Calculations on Co3Ir2Si10 (R-3m) with PET-OMat-S (machine-learned potential) yield a volume per atom of 14 Å3/atom.
With DFT (LDA), we obtain for BaCaAs (I4/mmm, tetragonal) a volume per atom of 29 Å3/atom.
With DFT-PBEsol, we obtain for Cs3RbClI3 (R-3m, rhombohedral) ((10-10) biaxial strain, ε = -2%) a volume per atom of 41 Å3/atom.
Calculations on NaLuS2 (R-3m) (+3% uniaxial strain along [1-100]) with PET-MAD-S 1.6+D3(BJ) (machine-learned potential) yield a volume per atom of 21 Å3/atom. In the lab, unstrained NaLuS2 (R-3m) shows a volume of 21.49 Å³/atom (293 K, diffraction).
With SevenNet-l3i5+D3(BJ) (machine-learned potential), we obtain for SrAl2SnO6 (R32) a volume per atom of 10 Å3/atom.
With PET-OMat-S (machine-learned potential), we obtain for CaCdZn2O4 (Amm2, orthorhombic) a volume per atom of 15 Å3/atom.
Calculations on ZnSn3O4 (P4mm, tetragonal) (under 1 GPa) with DFT (LDA) yield a volume per atom of 16 Å3/atom.
Calculations on Nb4CN3 (P-3m1, trigonal) (uniaxially strained by +1% along [0001]) with DFT-PBEsol yield a volume per atom of 11 Å3/atom.
Calculations on CsHgMoS4 (F-43m, cubic) with PET-OMat-S (machine-learned potential) yield a volume per atom of 52 Å3/atom.
Calculations on V2InC (P6_3/mmc, hexagonal) ((0001) biaxial strain, ε = -3%) with DFT-r2SCAN yield a volume per atom of 13 Å3/atom.
Calculations on PbSiO3 (Pm-3m, cubic) ((111) biaxial strain, ε = +1.6%) with PET-OMat-S (machine-learned potential) yield a volume per atom of 11 Å3/atom. In experiments on unstrained PbSiO3 (P2/c), the volume is 14.79 Å³/atom (diffraction).
With MACE-MPA-0 (machine-learned potential), we obtain for CuTaO3 (R-3c, rhombohedral) a volume per atom of 11 Å3/atom.